First-principles data

Pd5CoGeSi2 in Amm2 was studied in DFT (PBE), where its formation energy equals -0.5 eV per atom.

Within DFT (PBEsol), PdIr in P-3m1 is found to have a density of 17.27 g/cm³, a mean distance to the nearest neighbour of 2.699 Å, a lattice constant a of 2.727 Å, a lattice constant c of 17.84 Å and a mean distance from the Pd site to its 12 nearest neighbours of 2.745 Å.

Mg5ZnO6 in P31m (+2.25% shear strain between [11-20] and [0001]) was studied in HSE06@PBE, where its calculated band gap equals 4.6 eV.

ScAlN2 in P3m1 (+1.5% biaxial strain in the (0001) plane) was studied in DFT (PBEsol), where its mean electronic relative permittivity equals 5.984.

ZrN in P63/mmc was studied in DFT (PBEsol), where its formation energy equals -1.9 eV per atom. As measured, ZrN (Fm-3m) has a formation enthalpy of -87 kcal/mol (298 K).

Within DFT (PBEsol), bcc Nb (biaxially strained by -1.5% in the (001) plane) is found to have a density of states within about 0.2 eV of the Fermi level of 1.449 states/eV per atom, a mean Fermi velocity of 5.780 10⁵ m/s, an energy relative to the unstrained cell of 6.715 meV/atom and a mean in-plane stress, positive in tension of -4.205 GPa.

Within r2SCAN meta-GGA, AgCu3O2 in R-3m (P = 16 GPa) is found to have a volume of 12 Å³ per atom.

Sr2TiSnO6 in P4mm (biaxially strained by +1.5% in the (001) plane) was studied in DFT (PBE), where its electron effective mass equals 3.14 electron masses.

Within DFT (PBEsol), B2 YZn in Pm-3m is found to have a lattice constant a of 3.520 Å, a density of 5.875 g/cm³ and a mean distance to the nearest neighbour of 3.048 Å. Experiment gives YZn (Pm-3m) a = 3.558 Å (β' (ordered beta-brass type), single crystal, 4.2 K, X-ray diffraction).

Within DFT (PBEsol), ZnSiO3 in Cm (biaxially strained by -1% in the (001) plane) (remark: doubtful) is found to have a hole mass (harmonic mean over directions) of 1.444 m_e.

Within DFT (PBE), MoN in P63/mmc (biaxially strained by -3% in the (0001) plane) is found to have a volume of 10 Å³ per atom. In experiments on unstrained MoN (P63mc), the volume is 10.01 Å³/atom (diffraction).

Within rVV10, MnSb2Se4 in C2/m (ferromagnetic) is found to have a volume of 27 Å³ per atom.

Sr2TiRuO6 in I4/m (-0.5% biaxial strain in the (001) plane) was studied in DFT (PBE), where its lattice constant a equals 5.545 Å, its lattice constant c equals 7.948 Å, its density equals 5.709 g/cm³, its mean distance to the nearest neighbour equals 2.104 Å, its shortest distance from O to its first shell of neighbours equals 1.958 Å and its longest distance from O to its first shell of neighbours equals 1.995 Å.

Within MACE-MPA-0 (machine-learned potential), Ga3AlO6 in Cm (-1.6% biaxial strain in the (100) plane) is found to have a volume of 11 Å³ per atom.

fluorite-type CoSi2 was studied in DFT-LDA, where its volume equals 12 Å³ per atom. In experiments on CoSi2 (Fm-3m), the volume is 12.87 Å³/atom (diffraction).

Within vdW-DF, perovskite KTaO3 is found to have a shear modulus (Hill average) of 123.2 GPa, a Young's modulus (Hill average) of 299.8 GPa, a Poisson's ratio (Hill average) of 0.216, a longitudinal speed of sound in a polycrystal of 7.127 km/s, a transverse speed of sound in a polycrystal of 4.288 km/s and an elastic Debye temperature of 596.2 K. In the lab, it shows a shear modulus of 124 GPa, a Young's modulus of 316 GPa, a Poisson's ratio of 0.27 and a Debye temperature of 594 K (cubic perovskite, from elastic constants, low-temperature limit).

Within rSCAN, Ti2Si3C5 in R3m (remark: doubtful) is found to have a hole mass (harmonic mean over directions) of 0.733 m_e.

Na4IrO4 in I4/m was studied in SevenNet-0 (machine-learned potential), where its formation energy equals -1.3 eV per atom.

Within DFT (PBE), Sr2CoGa3 in P63/mmc is found to have a largest spin moment on one atom of 0.790 μB.

ordered NaIn0.5Al0.5 in F-43m (cell parameters taken from Na2InGa) was studied in SevenNet-l3i5 (machine-learned potential), where its shear modulus (Hill average) equals 8.02 GPa, its Young's modulus (Hill average) equals 21.93 GPa, its elastic constant C11 equals 32.71 GPa, its elastic constant C12 equals 25.09 GPa, its elastic constant C44 equals 13.13 GPa and its Poisson's ratio (Hill average) equals 0.368.

W3MoGeSi7 in Cm (+2.4% equibiaxial strain in (001), other strain components zero) was studied in DFT-LDA, where its density of states within about 0.4 eV of the Fermi level equals 0.170 states/eV per atom.

Cs2NaAlCl6 in Fm-3m was studied in r2SCAN meta-GGA, where its electron effective mass equals 0.45 electron masses.

Within DFT (PBEsol), Nb7Fe6 μ phase is found to have a magnetic moment of 0.4 μB per atom.

A sheet of W2MoS3Se3 (uniaxial ΔL/L0 = +1.2% along the in-plane direction orthogonal to a shortest lattice vector) was studied in DFT (PBE) (remark: doubtful), where its ionization energy equals 5.3 eV.